DFT results

HSE06 hybrid DFT predicts that chalcopyrite CuGaS2 (I-42d) has a cell parameter a of 5.362 Å, a lattice constant c of 10.53 Å, a density of 4.332 g/cc, an average nearest-neighbour interatomic distance of 2.299 Å and a mean Ga–neighbor distance (4 nearest neighbors) of 2.291 Å. Experimentally, it has a = 5.36, c = 10.49 Å (tetragonal) and a density of 4.35 g/cm³ (chalcopyrite).

GGA-PBEsol gives CoMn5 (Cmmm, #65) (remark: doubtful) a cell parameter a of 3.488 Å, a b-axis lattice constant of 10.60 Å, a lattice constant c of 3.436 Å, a density of 8.725 g/cc, an average nearest-neighbour interatomic distance of 2.433 Å and a mean Co–neighbor distance (12 nearest neighbors) of 2.444 Å.

r2SCAN meta-GGA predicts that MoNTa (P4/nmm, #129) has a cell parameter a of 3.081 Å, a lattice constant c of 7.831 Å, a density of 12.99 g/cc, an average nearest-neighbour interatomic distance of 2.196 Å and a mean shortest distance from Mo to any other atom of 2.191 Å. When it is measured, a = 3.081, c = 7.8 Å (Z phase, filled θ-CuTi type).

GGA-PBEsol predicts that Co6Al5Ge (Cmmm) has a cell parameter a of 4.013 Å, a b-axis lattice constant of 12.04 Å, a lattice constant c of 5.658 Å, a density of 6.817 g/cc, an average nearest-neighbour interatomic distance of 2.438 Å and a mean Co–neighbor distance (8 nearest neighbors) of 2.455 Å.

r2SCAN+D3(BJ) predicts that Bi4Te2S (R-3m) has a cell parameter a of 4.342 Å, a lattice constant c of 42.07 Å, a density of 8.145 g/cc, an average nearest-neighbour interatomic distance of 3.025 Å and a mean Te–neighbor distance (3 nearest neighbors) of 3.049 Å. As measured, it has a = 4.34, c = 40.83 Å (joseite B) and a density of 8.3 g/cm³ (joseite B, natural mineral).

r2SCAN+rVV10 gives Ga2B2N3Sb (R3m) a cell parameter a of 2.859 Å, a lattice constant c of 39.19 Å, a density of 5.832 g/cc, an average nearest-neighbour interatomic distance of 1.787 Å and a mean shortest distance from Ga to any other atom of 1.918 Å.

HSE06 hybrid DFT gives zinc tin antimonide (ZnSnSb2) (I-42d, #122) a cell parameter a of 6.324 Å, a lattice constant c of 12.68 Å, a density of 5.599 g/cc, an average nearest-neighbour interatomic distance of 2.703 Å and a mean Zn–neighbor distance (4 nearest neighbors) of 2.662 Å. Experimentally, ZnSnSb2 (I-42d) has a = 6.284, c = 12.556 Å (295 K, powder XRD) and a density of 5.752 g/cm³ (chalcopyrite, X-ray).

r2SCAN meta-GGA predicts that GeHgSb2 (I-42d, #122) has a cell parameter a of 6.379 Å, a lattice constant c of 12.40 Å, a density of 6.802 g/cc, an average nearest-neighbour interatomic distance of 2.706 Å and a mean Sb–neighbor distance (4 nearest neighbors) of 2.738 Å.

GGA-PBEsol predicts that Co2PdPtSi2 (P-4m2, #115) has a cell parameter a of 3.849 Å, a lattice constant c of 5.449 Å, a density of 9.780 g/cc, an average nearest-neighbour interatomic distance of 2.358 Å and a mean Si–neighbor distance (8 nearest neighbors) of 2.358 Å.

r2SCAN meta-GGA gives AgCd4 (I4/m, #87) (remark: doubtful) a cell parameter a of 6.924 Å and a lattice constant c of 4.248 Å.

r2SCAN meta-GGA predicts that CaIrO3 (Cmcm) has a cell parameter a of 3.172 Å, a b-axis lattice constant of 9.771 Å, a lattice constant c of 7.300 Å, a density of 8.230 g/cc, an average nearest-neighbour interatomic distance of 2.070 Å and a mean Ca–neighbor distance (8 nearest neighbors) of 2.441 Å. Experimentally, CaIrO3 (Cmcm) has a = 3.147, b = 9.869, c = 7.302 Å (298 K, diffraction, on the paper's own axes).

r2SCAN meta-GGA predicts that CLaSi2V2 (P4/mmm, #123) has a cell parameter a of 4.075 Å, a lattice constant c of 5.583 Å, a density of 5.534 g/cc, an average nearest-neighbour interatomic distance of 2.327 Å and a mean V–neighbor distance (2 nearest neighbors) of 2.038 Å.

HSE06 hybrid DFT gives Bi2O8SbV (P2/c, #13) (superlattice, 2/2 stacking) (remark: doubtful: two programs disagree under PBEsol) a cell parameter a of 5.681 Å.

r2SCAN meta-GGA gives Mg2CoRhGa3 (Cm) (1 + 1 superlattice) (remark: doubtful) a cell parameter a of 9.443 Å and a lattice constant c of 6.811 Å.

r2SCAN+D3(BJ) gives a sheet of HfSSe a cell parameter a of 3.688 Å, an average nearest-neighbour interatomic distance of 2.580 Å and a thickness excluding van der Waals radii of 2.983 Å.

r2SCAN meta-GGA gives Hf2N3Y (P-3m1, #164) a cell parameter a of 3.256 Å, a lattice constant c of 8.073 Å, a density of 10.93 g/cc, an average nearest-neighbour interatomic distance of 2.273 Å and a mean N–neighbor distance (6 nearest neighbors) of 2.314 Å.

r2SCAN meta-GGA gives N2TaTi2V (P4mm, #99) a cell parameter a of 3.096 Å, a lattice constant c of 7.473 Å, a density of 8.245 g/cc, an average nearest-neighbour interatomic distance of 2.012 Å and a mean Ti–neighbor distance (5 nearest neighbors) of 2.159 Å.

r2SCAN meta-GGA gives Cu5Mn (Amm2, #38) (remark: not the ground state) a cell parameter a of 4.186 Å, a b-axis lattice constant of 2.622 Å, a lattice constant c of 13.19 Å, a density of 8.549 g/cc, an average nearest-neighbour interatomic distance of 2.524 Å and a mean Cu–neighbor distance (12 nearest neighbors) of 2.571 Å.

HSE06 hybrid DFT predicts that 3C-silicon carbide has a cell parameter a of 4.349 Å, a density of 3.238 g/cc, an average nearest-neighbour interatomic distance of 1.883 Å and a mean Si–neighbor distance (4 nearest neighbors) of 1.883 Å. As measured, it has a = 4.358 Å (β) and a density of 3.211 g/cm³ (3C).

r2SCAN meta-GGA predicts that SrY2H8 (P4/mmm) has a cell parameter a of 5.273 Å, a lattice constant c of 5.829 Å, a density of 2.801 g/cc, an average nearest-neighbour interatomic distance of 2.252 Å and a mean Y–neighbor distance (8 nearest neighbors) of 2.230 Å.

GGA-PBEsol gives LaPd2Zr2 (I4/mmm, #139) a cell parameter a of 4.648 Å, a lattice constant c of 10.56 Å, a density of 7.772 g/cc, an average nearest-neighbour interatomic distance of 2.826 Å and a mean La–neighbor distance (18 nearest neighbors) of 3.578 Å.

GGA-PBEsol gives PdSe2 (Pa-3) a cell parameter a of 6.153 Å, a density of 7.538 g/cc, an average nearest-neighbour interatomic distance of 2.492 Å and a mean Pd–neighbor distance (6 nearest neighbors) of 2.571 Å. Experiment gives PdSe2 (distorted pyrite-type orthorhombic, Pbca) a density of 6.77 g/cm³.

r2SCAN meta-GGA predicts that TiB (Pnma) has a cell parameter a of 6.111 Å, a b-axis lattice constant of 3.049 Å, a lattice constant c of 4.562 Å, a density of 4.584 g/cc, an average nearest-neighbour interatomic distance of 2.081 Å and a mean Ti–neighbor distance (7 nearest neighbors) of 2.385 Å. Experiment gives TiB (Pnma) a = 6.12, b = 3.06, c = 4.56 Å (diffraction, on the paper's own axes) and a density of 4.56 g/cm³.

GGA-PBEsol predicts that FeGa2Ir4Zn (P4/mmm, #123) has a cell parameter a of 4.243 Å, a lattice constant c of 5.993 Å, a density of 15.84 g/cc, an average nearest-neighbour interatomic distance of 2.593 Å and a mean Ir–neighbor distance (8 nearest neighbors) of 2.597 Å.